crystal; symmetry; case; method; result; expt.
(10-10)-oriented hcp nickel surface; P63/mmc; 16.9 Å film; r2SCAN meta-GGA; workfunction 4.77 eV; Ni (fcc, Fm-3m): work function 5.21 eV (He I UPS)
In2GaAlO6; R3; neutral Al monovacancy (V_Al), 40-atom cell, from the pure elements; DFT (PBEsol); energy of formation 12.22 eV; -
(100)-oriented Sr2Pb3 surface; P4/mbm; 8.4 Å film; r²SCAN+D3(BJ); workfunction 3.30 eV; -
WCr2Si6; C222; -; MACE-MPA-0 (machine-learned potential); "VRH shear modulus G 153.4 GPa; Hill-averaged Young's modulus 376.2 GPa; Poisson's ratio (Hill) 0.226; isotropic aggregate VP 8.039 km/s; polycrystalline transverse sound velocity 4.785 km/s; Debye temperature ΘD from the average sound velocity 678.5 K"; -